DFT results

Task: estimate the GW (G0W0@r²SCAN) result for rock salt RbI.
Answer: theoretical smallest direct gap 6.51 eV, QP renormalization factor Z_VBM 0.82, QP renormalization factor Z_CBM 0.86, theoretical SOC-corrected band gap 6.20 eV and theoretical direct gap E_g,dir with spin-orbit coupling included 6.20 eV
Measurements on it find a band gap of 5.8 eV and a band gap of 6.1 eV (rocksalt).

Q: What does r2SCAN give for orthorhombic Ti4AuC2 (Cmcm, orthorhombic)?
A: The formation energy per atom is -0.75 eV per atom.

Q: What does r2SCAN give for Ti4Fe3Co2 (P-3m1)?
A: The net magnetization is 0.60 μB per atom.

Q: What does HSE06 give for CdBeSe2 (Pmc21)?
A: The theoretical band gap is 2.49 eV.

Q: What does r2SCAN give for Lu6Ni2Sn (Immm)?
A: The theoretical band gap is 0.00 eV.

Q: What does HSE06 give for K2PuI4Br2 (C2/m)?
A: The theoretical smallest direct gap is 1.50 eV.

Task: estimate the r²SCAN+rVV10 result for β-C2H2CaO4.
Answer: volume per atom 11.4 A^3/atom
Measurements on C2H2CaO4 (P43212) find a volume of 11.85 Å³/atom (100 K, diffraction).

Q: What does r2SCAN give for Fe4RhPt (Cmmm)?
A: The shortest Fe–Fe bond length is 2.49 angstrom, the distance between the nearest iron and platinum atoms is 2.61 angstrom and the distance between the nearest iron and rhodium atoms is 2.61 angstrom.

Q: What does r2SCAN give for double perovskite Ba2ErNbO6?
A: The average volume of barium atoms by Bader partitioning is 22.8 Å³, the average volume of erbium atoms by Bader partitioning is 12.1 Å³, the average volume of niobium atoms by Bader partitioning is 8.7 Å³ and the average volume of oxygen atoms by Bader partitioning is 13.8 Å³.

Task: estimate the r2SCAN result for trigonal BaEuAl4O8 (P-31m, trigonal).
Answer: in-plane (ab) electron effective mass 0.42 mₑ and m_e* along c 0.41 mₑ

Task: estimate the HSE06 result for monoclinic Sr3CaNb2O9 (P2_1/c, monoclinic).
Answer: theoretical band gap 4.73 eV

Q: What does r²SCAN+U give for monoclinic Cu2NiSnO4 (P2/m, monoclinic)?
A: The splitting between the top valence band and the next same-spin band is 0.06 eV.